Calculations on half-Heusler CoTiSb (at p = 2 GPa) with DFT-PBEsol yield a theoretical E_g (direct) of 1.838 eV.
With BLYP, we obtain for Ni2NbZr (Pm) a heat of formation of -0.32 eV per atom.
Calculations on calcite-type GaBO3 (R-3c) with PW91 yield a theoretical E_g (direct) of 3.711 eV.
Calculations on Ti2Cr2AgCuS8 (Imm2) (ε_[100] = +2%, uniaxial) with DFT-HSE06 yield a magnetization M of 0.43 μ_B/atom.
With PBE0, we obtain for Pt3S2Se4 (C2/m) (ε_biax = -1.6% in the (001) plane) a theoretical E_g (direct) of 0.623 eV.
With DFT-r2SCAN, we obtain for GaBN2 (R3m) a lowest zone-center optical phonon frequency (negative if imaginary) of 271.4 1/cm.
Calculations on SrKCl3 (P4/mbm) with PBE+D3+SOC (remark: doubtful) yield a hole effective mass (harmonic mean over directions) of 1.820 m0.
Calculations on V6O7F5 (C2) with DFT-PBEsol yield a near-Fermi-level density of states (DOS, window half-width ≈ 0.4 eV) of 0.444 states/eV per atom, a spin polarization P close to the Fermi level of 95.71 %, a largest single-site spin moment (m_max) of 1.523 μ_B and an energy relative to the Amm2 ordering with 62% unlike pairs of -63.19 meV atom⁻¹.
In the lab, TiBaO3 (Pm-3m) shows a band gap of 3.41 eV (thermal gap from high-temperature equilibrium conductivity (above 600 C), conductivity minimum vs PO2). With GW (G0W0@LDA), we obtain for cubic TiBaO3 a theoretical E_g (direct) of 3.282 eV.
With PET-OMat-S (machine-learned potential), we obtain for Au6K4S5 (P31m) a stiffness matrix element C44 of 3.37 GPa, an isotropic Poisson ratio (VRH) of 0.387, an aggregate compressional wave velocity V_P of 1.409 km s⁻¹, a transverse sound velocity v_t of the polycrystalline aggregate of 0.604 km s⁻¹ and an elastic-constant Debye temperature T_D of 65.16 K.
Calculations on BiSb3SeTe5 (R3m) with PBE+D3(BJ) yield an atomic volume of 31.0 Å³ per atom.
With WC, we obtain for SnAg3 (Pm-3m) (remark: without LO-TO splitting) a highest optical phonon frequency at Γ of 161 1/cm.
Calculations on a sheet of InTe with PET-MAD-S 1.6 (machine-learned potential) (remark: without LO-TO splitting) yield a highest optical phonon frequency at Γ of 204 1/cm.
With DFT-PBE, we obtain for CoFeB2 (Pmc21) a magnetization M of 0.28 μ_B/atom.
With DFT-r2SCAN, we obtain for HgBa (Pm-3m) (remark: without LO-TO splitting) a highest optical phonon frequency at Γ of 72 1/cm.
Calculations on Ti5Te4 (I4/m) (at 8 GPa) with DFT-PBEsol yield a near-Fermi-level density of states (DOS, window half-width ≈ 0.2 eV) of 0.671 states/eV per atom.
With PET-OMat-S (machine-learned potential), we obtain for SnTaBa2O6 (P4/mmm) (ε_biax = +2.4% in the (100) plane) an atomic volume of 15.6 Å³ per atom.
Calculations on Ga3Y (Pm-3m) with DFT-PBEsol yield an atomic volume of 18.6 Å³ per atom.
With DFT (LDA), we obtain for Al2PAs (R3m) a m_e* of 0.32 m0.
Calculations on LuSH (P4/nmm) with DFT-PBE yield a theoretical E_g (direct) of 0.431 eV.
Calculations on Cu2SiO4 (I-42m) with DFT (LDA) yield a heat of formation of -1.68 eV per atom.
With DFT-r2SCAN, we obtain for Pd2CaGe2 (I4/mmm) a near-Fermi-level density of states (DOS, window half-width ≈ 0.2 eV) of 0.500 states/eV per atom.
With DFT-PBEsol, we obtain for ZrTiGe2Si2 (F222) (+1.5% biaxial strain in the (001) plane, other dimensions held) a near-Fermi-level density of states (DOS, window half-width ≈ 0.2 eV) of 0.363 states/eV per atom, an E(ε) − E(0) of 6.674 meV atom⁻¹ and a direction-averaged in-plane stress σ_ip (positive for tension) of 4.234 GPa.
Measurements on unstrained Mg (P63/mmc) find a volume of 23.24 Å³/atom (diffraction). Calculations on hcp Mg (ε_biax = -2% in the (0001) plane) with EAM (force field) yield an atomic volume of 22.0 Å³ per atom.
Calculations on Sr4Fe6MoO16 (Fmm2) with PBE+U yield a magnetization M of 0.00 μ_B/atom.
With PET-MAD-S 1.6 (machine-learned potential), we obtain for Pt2ZnHgF12 (P-1) a lowest zone-center optical phonon frequency (negative if imaginary) of 52.13 1/cm.
Calculations on MoW3C4 (Amm2) (uniaxial [100] strain of +2.25%, laterally clamped) with DFT-PBE yield a near-Fermi-level density of states (DOS, window half-width ≈ 0.2 eV) of 0.173 states/eV per atom, an E(ε) − E(0) of 10.14 meV atom⁻¹ and a uniaxial stress (tension positive) of 14.34 GPa.
With PET-OMat-S (machine-learned potential), we obtain for CoScO3 perovskite (at p = 3 GPa) an atomic volume of 9.3 Å³ per atom.
With MACE-MPA-0 (machine-learned potential), we obtain for Na6CS (P-6m2) (remark: without LO-TO splitting) a highest optical phonon frequency at Γ of 302 1/cm.
Measurements on WN (P-6m2) find a volume of 10.23 Å³/atom (diffraction). With DFT-PBE, we obtain for WN (P63/mmc) an atomic volume of 10.2 Å³ per atom.
With PBE+D3(BJ), we obtain for As2YB3N6 (P3m1) (at p = 8 GPa) a lattice constant a of 2.693 Å, a cell parameter along the c axis of 19.61 Å, a ρ_calc of 4.788 g/cc, a mean nearest-neighbour (NN) spacing of 1.769 Å and an average distance from the Y site to its 3 nearest neighbors of 2.111 Å.
Calculations on AlC (P63/mmc) with DFT-PBEsol yield a lowest zone-center optical phonon frequency (negative if imaginary) of 149.7 1/cm.